O8 Ta3 W1 (space group P2/m) / SevenNet-l3i5 (machine-learned potential) (remark: doubtful: it relaxed to a cell whose proportions differ from the given one's by over 8%) / frequency of the lowest Γ-point optical mode (negative values denote imaginary frequencies): 68.43 cm-1
C3 Ta2 Ti1 (space group Immm), (010) plane strained biaxially by -0.5% / DFT-PBE / near-Fermi-level density of states (DOS, window half-width ≈ 0.2 eV): 0.307 states/eV per atom / E_strain: 1.283 meV atom⁻¹ / mean in-plane stress σ∥ (positive = tensile): -3.816 GPa
S3 Sn1 Te1 Ti1 (space group P3m1), (0001) plane strained biaxially by -0.5% / PBE+D3(BJ) / calculated band-gap energy: 0.00 eV
Cs2SnGeBr6 (space group P4/m), +2.4% biaxial strain in the (100) plane / DFT (r2SCAN) / harmonic average of the effective mass of holes over crystal directions: 0.067 m0
Pd2CoNi (space group P-6m2) / SevenNet-0 (machine-learned potential) / K0: 156 GPa
Nb1 S1 Se3 W1 (space group P3m1) / PBE+D3(BJ) / cell length a: 3.318 Å / length of lattice vector c: 12.46 Å / density: 7.629 g/cm3 / average nearest-neighbor distance: 2.519 Å / minimum first-shell distance around S: 2.452 Å / distance from S to its farthest first-shell neighbor: 2.452 Å
Mo1 N2 Nb1 (space group P-3m1), P-3m1 ordering, 62% unlike pairs / PET-OMAD-S (machine-learned potential) / relative energy taking the P-3m1 atomic ordering with 25% unlike-species pairs as zero: -20.37 meV atom⁻¹
rutile VO2 (space group P42/mnm), +1.2% uniaxial strain along [001] / DFT-PBEsol / average transverse strain: -0.340 %
diindium pentatelluride (space group I4/m) / HSE03 / calculated minimum direct energy gap: 1.287 eV
In3GaSe3S, sheet, +1.5% biaxial strain in its plane / MS2 / conduction-band effective mass: 0.22 m0
low kalsilite (KAlSiO4), (0001) plane strained biaxially by +1% / PET-OMat-S (machine-learned potential) / volume: 15.2 Å^3/atom; vs experiment: unstrained KAlSiO4 (P63): volume = 14.35 Å³/atom (diffraction)
scandium(III) selenide (space group Pnma), (100) plane strained biaxially by -2% / BLYP / calculated minimum direct energy gap: 0.279 eV; vs experiment: unstrained Sc2Se3 (Fddd): band gap = 2.13 eV
La1 N1 O2 Zr1 (space group Pmma) / MACE-MPA-0+D3(BJ) (machine-learned potential) (remark: without LO-TO splitting) / top zone-centre optical mode: 897 cm-1
Fe5Co (space group P-3m1) / MACE-MPA-0 (machine-learned potential) / ΔEf: 0.11 eV atom⁻¹
Ge1 Hf1 Mg2 O6 (space group R3) / r²SCAN0 / calculated band-gap energy: 7.27 eV
Al1 Ga1 N2 (space group P4/mmm) / DFT (r2SCAN) / volume: 8.8 Å^3/atom
Si3 V1 (space group Pm-3n) / DFT-PBEsol / ΔEf: -0.06 eV atom⁻¹
Cd1 Se1 Te1 Zn1 (space group P3m1) / GW (G₀W₀@PBEsol) / calculated band-gap energy: 1.25 eV
Lu2Si2O7 (space group C2/m), +2% biaxial strain in the (001) plane / HSE06@PBE / calculated band-gap energy: 6.34 eV; vs experiment: unstrained Lu2Si2O7 (C2/m): optical gap = 7.15 eV (10 K, exciton peak in synchrotron VUV luminescence excitation)
SnSiGe2 (space group R3m) / GFN1-xTB (tight binding) / volume: 25.3 Å^3/atom
NiWO4 (space group P2/c), -0.75% biaxial strain in the (001) plane / PET-OMat-S (machine-learned potential) / volume: 11.1 Å^3/atom; vs experiment: unstrained NiWO4 (P2/c): volume = 10.65 Å³/atom (diffraction)
3C-silicon carbide (space group F-43m), (111) plane strained biaxially by -1.5% / GFN1-xTB (tight binding) / harmonic average of the effective mass of holes over crystal directions: 0.741 m0 / E_strain: 8.005 meV atom⁻¹ / mean in-plane stress σ∥ (positive = tensile): -7.763 GPa; vs experiment: unstrained SiC (3C, F-43m): hole mass = 0.45 m_e
antifluorite potassium selenide, (001) plane strained biaxially by +1.5% / DFT-PBEsol (remark: doubtful) / harmonic average of the effective mass of holes over crystal directions: 2.816 m0
D019 Ti3Sn (space group P63/mmc) / PET-OMAD-S (machine-learned potential) / ΔEf: -0.35 eV atom⁻¹
NiO, sheet / rSCAN / near-Fermi-level density of states (DOS, window half-width ≈ 0.4 eV): 0.451 states/eV per atom
Si1 Sn3 (space group P3m1) / DFT-PBE / volume: 32.1 Å^3/atom
K2As2SnS6 (space group P-3), -1.5% uniaxial strain along [11-20] / DFT-PBEsol / volume: 25.1 Å^3/atom; vs experiment: unstrained K2As2SnS6 (P-3): volume = 25.59 Å³/atom (293 K, diffraction)
double perovskite MgLa2TiO6, +3% biaxial strain in (001), no Poisson relaxation / DFT-PBE / E_strain: 20.88 meV atom⁻¹ / mean in-plane stress σ∥ (positive = tensile): 8.648 GPa
Br1 Cl1 In2, nanosheet / GLLB-SC / harmonic average of the effective mass of holes over crystal directions: 0.699 m0
Ag1 Sn1 (space group R-3m) / PET-OMAD-S (machine-learned potential) / volume: 21.1 Å^3/atom
V2S3Se, sheet, on the lattice of Mo2S3Se / DFT-PBEsol / magnetic moment: 0.27 Bohr magnetons per atom
Cd1 Hg1 S2 (space group P3m1), (10-10) plane strained biaxially by -3.6% / PET-OMAD-S (machine-learned potential) / E_strain: 14.83 meV atom⁻¹ / mean in-plane stress σ∥ (positive = tensile): -2.670 GPa